Computed values

* SbP5 [Cm], -4.5% biaxial strain in the (001) plane, other dimensions held: r2SCAN+D3(BJ) mean nearest-neighbor separation 2.272 angstrom, minimum first-shell coordination distance d_min of Sb 2.500 angstrom, longest Sb bond length in the first coordination shell 2.876 angstrom
* TiPdSi [Pnma]: mBEEF E_form -0.90 eV per atom
* C8H10ClNO [P-1]: r2SCAN+D3(BJ)-ATM effective mass of electrons 2.85 m₀
* GePb11 [P31m]: hybrid DFT (HSE06) (remark: doubtful: it includes the strain energy of another functional's geometry) E_form 0.28 eV per atom
* As1 B4 P1 Sb2 [Amm2]: vdW-DF2 E_form 0.26 eV per atom
* Ba1 Ca1 O6 Ti2 [P4mm]: r2SCAN+rVV10 (remark: doubtful) effective mass of electrons 0.64 m₀
* Mo6 Ta2 W1 [C2/m], uniaxial ε_[001] = +2%, ε_⊥ = 0: EAM (force field) total energy per atom referenced to zero strain 7.889 meV/atom, uniaxial stress (+ tensile, − compressive) 7.679 GPa
* MnFe8Ni3 [Pmmm]: hybrid DFT (HSE06) atomic volume 12.4 A^3/atom
* Fe5Al2 [R-3m]: SevenNet-0 (machine-learned potential) lowest q = 0 optical phonon frequency ν_opt (minus sign if imaginary) 134.4 cm-1
* Cu1 Hf1 [Pm-3m]: SevenNet-l3i5 (machine-learned potential) incompressibility 135 GPa
* Cu2 Se3 Si1 [Cc]: N12-SX calculated lowest direct band-gap energy E_dir 1.455 eV
* Al1 C1 Nb2 [P63/mmc], constrained to the Zr2AlC lattice: DFT (r2SCAN) electronic density of states near the Fermi level (within about 0.2 eV) 0.476 states/eV per atom, VRH shear modulus G 74.04 GPa, Young's modulus (Voigt–Reuss–Hill average) 162.2 GPa, elastic modulus C11 166.2 GPa, elastic modulus C12 5.98 GPa, elastic modulus C13 28.88 GPa; vs experiment: unstrained Al1 C1 Nb2 (P63/mmc): shear modulus = 117 GPa (polycrystal, ultrasonic speeds of sound), Young's modulus = 286 GPa (polycrystal, ultrasonic speeds of sound)
* gamma-TiCu, +0.75% shear, axes [001] and [100]: hybrid DFT (HSE06) calculated band gap 0.00 eV
* Cs3Li3As2 [R-3m]: MACE-MPA-0 (machine-learned potential) E_form -0.45 eV per atom
* B1 cadmium monoxide, under biaxial strain of +2% in the (001) plane, other dimensions fixed: DFT (r2SCAN) mean nearest-neighbor separation 2.362 angstrom, minimum first-shell coordination distance d_min of Cd 2.362 angstrom, longest Cd bond length in the first coordination shell 2.409 angstrom
* Al2 Ga2 N5 Sc1 [I-4m2]: DFT (r2SCAN) effective mass of electrons 0.58 m₀
* Nb1 Si1 [F-43m]: DFT (LDA) electronic density of states near the Fermi level (within about 0.4 eV) 1.056 states/eV per atom
* B6 Sc1 V2 [P6/mmm]: SevenNet-l3i5 (machine-learned potential) atomic volume 8.4 A^3/atom
* Pb2Zn2S3Te [Amm2], at 3 GPa: DFT (r2SCAN) calculated band gap 0.33 eV
* B5NAs2Sb2 [R3m]: hybrid DFT (HSE06) electronic density of states near the Fermi level (within about 0.2 eV) 0.046 states/eV per atom
* NiAs-type aluminium arsenide [P63/mmc]: r2SCAN-L electronic density of states near the Fermi level (within about 0.2 eV) 0.190 states/eV per atom, average Fermi velocity 6.511 10⁵ m/s
* SnBiTe3 [R-3]: rev-vdW-DF2 E_form -0.16 eV per atom
* arsenic monoselenide (AsSe) [P21/c], uniaxial [010] strain of -2%: r2SCAN+D3(BJ) atomic volume 26.5 A^3/atom; vs experiment: unstrained AsSe (P21/c): volume = 26.63 Å³/atom (diffraction)
* Ge3 Mo5 [I4/mcm]: DFT-PBEsol electronic density of states near the Fermi level (within about 0.4 eV) 0.674 states/eV per atom